DFT results

orthorhombic iron ditelluride
functional: RPBE
calculated smallest valence-to-conduction band separation at the same k-point: 0.66 eV

marcasite-type RuAs2 in Pnnm, on the r2SCAN structure
functional: G0W0 from r²SCAN, plus r²SCAN's shift by spin-orbit coupling
calculated smallest valence-to-conduction band separation at the same k-point: 1.11 eV

rock-salt europium monoxide
functional: B3LYP
calculated smallest valence-to-conduction band separation at the same k-point: 0.78 eV
observed: optical gap = 1.12 eV (fcc, 4f to 5d t2g gap)

thorium oxysulfide (ThOS) in P4/nmm, r2SCAN-optimized structure
functional: LC-ωPBE
calculated smallest valence-to-conduction band separation at the same k-point: 6.77 eV
observed: band gap = 2.22 eV (single crystal, single-crystal optical absorption)